First-principles data

At the HSE level, hexagonal lanthanum oxysulfide shows a unit cell dimension a of 4.045 Å and a unit-cell edge length c of 6.945 Å. Experiment gives it a = 4.051, c = 6.943 Å (hexagonal). According to RPBE, B1 hafnium nitride has a unit cell dimension a of 4.574 Å. Experimentally, it has a = 4.53 Å (cubic, 298 K). At the BEEF-vdW level, holmium cobaltite (HoCoO3) (Pnma) shows a unit cell dimension a of 5.519 Å, a lattice constant b of 7.413 Å and a unit-cell edge length c of 5.163 Å. Measurements on it find a = 5.416, b = 7.375, c = 5.144 Å (diffraction, on the paper's own axes). According to r2SCAN+D4, strontium thiogallate (SrGa2S4) (Fddd) has a unit cell dimension a of 12.208 Å, a lattice constant b of 20.505 Å and a unit-cell edge length c of 20.845 Å. As measured, it has a = 12.222, b = 20.501, c = 20.843 Å (orthorhombic layered, single crystal, 293 K, Fddd setting, single-crystal XRD, on the paper's own axes). At the OFR2 level, SnGa4S7 (Pc) shows a unit cell dimension a of 7.256 Å, a lattice constant b of 6.373 Å, a unit-cell edge length c of 12.440 Å and a unit-cell angle β of 106.50 °. In experiments on SnGa4S7 (Pc), a = 7.269, b = 6.361, c = 12.408 Å (293 K, X-ray diffraction, on the paper's own axes). According to AM05, Hf2Au (I4/mmm) has a unit cell dimension a of 3.204 Å and a unit-cell edge length c of 11.549 Å. Measurements on it find a = 3.231, c = 11.606 Å (X-ray powder diffraction). According to PBE+D3, Ag2Sc (I4/mmm) has a unit cell dimension a of 3.505 Å and a unit-cell edge length c of 8.838 Å. In experiments on it, a = 3.519, c = 8.992 Å (MoSi2 type). At the revPBE+D3 level, ZnCs2Ge3S8 (P2_1/c) (remark: it relaxed far from the starting structure) shows a unit cell dimension a of 7.257 Å, a lattice constant b of 16.944 Å, a unit-cell edge length c of 14.865 Å and a unit-cell angle β of 124.51 °. According to revPBE+D3, C14 Laves phase Fe2Ta has a unit cell dimension a of 4.710 Å and a unit-cell edge length c of 7.766 Å. Measurements on it find a = 4.8, c = 7.84 Å (MgZn2 type (C14)). At the revPBE level, SnGa2GeS6 (Fdd2) shows a unit cell dimension a of 7.405 Å, a lattice constant b of 46.693 Å and a unit-cell edge length c of 12.435 Å. As measured, it has a = 7.229, b = 45.366, c = 11.607 Å (298 K, diffraction, on the paper's own axes). At the GGA-PBE level, lanthanum copper oxysulfide (LaCuOS) (P4/nmm) shows a unit cell dimension a of 3.994 Å and a unit-cell edge length c of 8.561 Å. In the lab, it shows a = 3.993, c = 8.553 Å (ZrCuSiAs type). According to GGA-PBE, tephroite (manganese orthosilicate) has a unit cell dimension a of 10.634 Å, a lattice constant b of 6.291 Å and a unit-cell edge length c of 4.930 Å. When Mn2SiO4 (Pnma) is measured, a = 10.596, b = 6.257, c = 4.902 Å (diffraction, on the paper's own axes). At the BLYP level, galena (lead sulfide) (Fm-3m) shows a unit cell dimension a of 6.137 Å. Measurements on it find a = 5.936 Å (halite, 298 K). At the GGA-PBEsol level, wurtzite MgTe (P63mc) shows a unit cell dimension a of 4.562 Å and a unit-cell edge length c of 7.410 Å. Experimentally, it has a = 4.53, c = 7.36 Å (wurtzite (B4)). At the OFR2 level, CdI2-type MgI2 (P-3m1) shows a unit cell dimension a of 4.123 Å and a unit-cell edge length c of 6.946 Å. Experiment gives it a = 4.14 Å (CdI2 type). According to RPBE, Ag2MoI4O14 (C2/c) (remark: it relaxed far from the starting structure) has a unit cell dimension a of 13.881 Å, a lattice constant b of 7.023 Å, a unit-cell edge length c of 18.435 Å and a unit-cell angle β of 95.46 °. According to GGA-PBE, CsCl-type IrLu has a unit cell dimension a of 3.360 Å. Experiment gives it a = 3.33 Å (CsCl type). According to HSE06+D3, InKSe2 (C2/c) (remark: it relaxed far from the starting structure) has a unit cell dimension a of 11.289 Å, a lattice constant b of 11.301 Å, a unit-cell edge length c of 14.952 Å and a unit-cell angle β of 95.89 °. According to r2SCAN+rVV10, Sc5Si3 (P6_3/mcm) has a unit cell dimension a of 7.874 Å and a unit-cell edge length c of 5.813 Å. Measurements on it find a = 7.861, c = 5.812 Å (cell quoted from ICSD entry 23932). At the rVV10 level, calcium tetraborate (CaB4O7) (P2_1/c) shows a unit cell dimension a of 7.823 Å, a lattice constant b of 9.943 Å, a unit-cell edge length c of 14.502 Å and a unit-cell angle β of 121.59 °. At the r2SCAN+D3 level, epsilon-iron monosilicide (P2_13) shows a unit cell dimension a of 4.383 Å. As measured, it has a = 4.489 Å (B20, 298 K). According to AM05, HgSO4 (Pmn21) has a unit cell dimension a of 6.501 Å, a lattice constant b of 4.936 Å and a unit-cell edge length c of 4.974 Å. When it is measured, a = 6.572, b = 4.778, c = 4.812 Å (diffraction, on the paper's own axes). According to GGA-PBE, Ga4Pb4GeS12 (P-42_1c) has a unit cell dimension a of 12.959 Å and a unit-cell edge length c of 6.284 Å. In experiments on it, a = 12.673, c = 6.128 Å. According to B3LYP, CrSc3O6 (R-3) has a unit cell dimension a of 8.821 Å and a unit-cell edge length c of 10.293 Å. When it is measured, a = 8.82, c = 10.22 Å. According to vdW-DF3-opt2, pentaniobium trisilicide (Nb5Si3) (I4/mcm) has a unit cell dimension a of 6.577 Å and a unit-cell edge length c of 11.864 Å. Experiment gives it a = 9.998, c = 5.067 Å (β, tetragonal). At the HSE level, β-beryllium iodide (remark: it relaxed far from the starting structure) shows a unit cell dimension a of 13.085 Å and a unit-cell edge length c of 21.118 Å. When it is measured, a = 12.19, c = 21.325 Å (diffraction). According to GGA-PBEsol, gamma-silver tungstate has a unit cell dimension a of 9.274 Å. When it is measured, a = 9.35 Å (powder). According to PBE0, pseudo-hollandite Cr5TlSe8 has a unit cell dimension a of 18.969 Å, a lattice constant b of 3.665 Å, a unit-cell edge length c of 9.122 Å and a unit-cell angle β of 105.54 °. In experiments on Cr5TlSe8 (C2/m), a = 18.699, b = 3.594, c = 8.942 Å (diffraction, on the paper's own axes). At the PBE+D3 level, foordite (tin niobate) shows a unit cell dimension a of 17.176 Å, a lattice constant b of 4.893 Å, a unit-cell edge length c of 5.603 Å and a unit-cell angle β of 91.41 °. When SnNb2O6 (C2/c) is measured, a = 17.12 Å (film, 20 nm, X-ray diffraction, on the paper's own axes). At the vdW-DF3-opt2 level, skutterudite cobalt triarsenide shows a unit cell dimension a of 8.224 Å. As measured, CoAs3 (Im-3) has a = 8.18 Å (cubic). According to HSE06+D3, inverse spinel cobalt ferrite (Imma) (remark: D3 may have made this false) has a unit cell dimension a of 5.901 Å, a lattice constant b of 5.858 Å and a unit-cell edge length c of 8.350 Å. At the PBE0 level, Hg2Pt (P4/mmm) shows a unit cell dimension a of 4.755 Å and a unit-cell edge length c of 2.960 Å. Experiment gives Hg2Pt (P4/mmm) a = 4.68, c = 2.91 Å.